Computed values

Within r2SCAN+rVV10, C₆H₁₄N₂ in P2₁/c is found to have a volume of 7.5 Å^3/atom. As measured, C6H14N2 (P21/c) has a volume of 8.56 Å³/atom (170 K, diffraction).
Within r2SCAN+rVV10, C₈H₁₀Br₃NO₈Pb in P1̄ is found to have a volume of 11.4 Å^3/atom.
AgSnSe₂ in R3̄m was studied in DFT (r2SCAN), where its volume equals 23.1 Å^3/atom.
Na6At5Cl in C2/m was studied in r2SCAN+rVV10, where its volume equals 33.4 Å^3/atom.
AcRh3Sn2 in P6/mmm was studied in DFT (r2SCAN), where its volume equals 20.6 Å^3/atom.
Ca₂Cu₃AuGe₄ in P4̄m2 was studied in DFT (r2SCAN), where its volume equals 18.0 Å^3/atom.
Ca₂Au₁₅In₂ in R3̄m was studied in DFT (r2SCAN), where its volume equals 20.1 Å^3/atom.
K3Pr2HoSe6 in C2/m was studied in r2SCAN+rVV10, where its volume equals 30.0 Å^3/atom.
InSnBi₂ in P4/mmm was studied in r2SCAN+rVV10, where its volume equals 28.6 Å^3/atom.
Within DFT (r2SCAN), BiOF in R3̄m is found to have a volume of 15.5 Å^3/atom. Measurements on BiOF (P4/nmm) find a volume of 14.57 Å³/atom (diffraction).
FePd₂Pt₂ in I4/mmm was studied in DFT (r2SCAN), where its volume equals 14.6 Å^3/atom.
Within r2SCAN+rVV10, Ba₂AlSbAs in P2₁/m is found to have a volume of 35.0 Å^3/atom.
Zn₂Ga₄Al₅ in P1̄ was studied in DFT (r2SCAN), where its volume equals 16.7 Å^3/atom.
Within DFT (r2SCAN), SrY₃Pt₈ in P3m1 is found to have a volume of 19.0 Å^3/atom.
Sr₅CaSb₄ in C2/m was studied in r2SCAN+rVV10, where its volume equals 37.8 Å^3/atom.
YMgRh₂Si₂ in P3̄m1 was studied in DFT (r2SCAN), where its volume equals 16.8 Å^3/atom.
Hf2TiNi2Pd2As4 in Pm was studied in DFT (r2SCAN), where its volume equals 16.3 Å^3/atom.
ScHf₂Sn in Cmcm was studied in DFT (r2SCAN), where its volume equals 23.4 Å^3/atom.
Pd4SnTe5 in C2/m was studied in r2SCAN+rVV10, where its volume equals 24.9 Å^3/atom.
Within r2SCAN+rVV10, Pb₂US₄I in C2/m is found to have a volume of 28.1 Å^3/atom.
Within r2SCAN+rVV10, H2BOF3 in P21/c is found to have a volume of 9.2 Å^3/atom.
ScIn₂ in I4₁/amd was studied in DFT (r2SCAN), where its volume equals 22.6 Å^3/atom.
Within DFT (r2SCAN), YAgW₂O₈ in P2/c is found to have a volume of 12.7 Å^3/atom.
Within DFT (r2SCAN), SrPdO₂ in Cmcm is found to have a volume of 15.8 Å^3/atom.